We ran PET-OMat-S (machine-learned potential) on ordered In0.75Al0.25P0.75Sb0.25 in Amm2, #38 (remark: without LO-TO splitting) and found that its highest phonon wavenumber at q = 0 (without LO–TO splitting) is 280 cm-1.

When TlCsAs2F12 in P-1, #2 is calculated with PET-MAD-S 1.6 (machine-learned potential), the bulk elastic modulus is 18 GPa.

Measurements on unstrained CdO (Fm-3m) find a volume of 12.94 Å³/atom (diffraction). We ran GGA-PBEsol on wurtzite CdO (+1% biaxial strain in the (0001) plane) and found that its atomic volume is 16.3 A^3/atom.

We ran GGA-PBEsol on NbBa2ScO6 in P4/mmm, #123 (+4.5% biaxial strain in the (001) plane) and found that its calculated Eg^dir is 0.658 eV.

When a sheet of In3GaSe3S (+1.2% biaxial strain in its plane) is calculated with GGA-PBE, the VBM depth below vacuum is 5.94 eV.

We ran PET-OMat-S (machine-learned potential) on orthorhombic BaCl2 in Pnma, #62 (+1.5% biaxial strain in the (100) plane) and found that its energy relative to the unstrained structure is 1.720 meV per atom and its half-trace of the in-plane stress tensor (compression negative) is 0.585 GPa.

When Ni7FeMn6 in P4/mmm, #123 (-4.5% biaxial strain in the (001) plane) is calculated with GGA-PBE, the density of states within about 0.4 eV of the Fermi energy is 0.770 states/eV per atom, the spin polarisation of the electronic states near the Fermi level is -44.49 %, the maximum site-projected spin moment is 3.528 μ_B and the half-trace of the in-plane stress tensor (compression negative) is -0.119 GPa.

We ran TPSS on Sn2Cu3Ag2Pd in Pm, #6 (-2.4% uniaxial strain along [100]) and found that its density of states within about 0.2 eV of the Fermi energy is 0.322 states/eV per atom.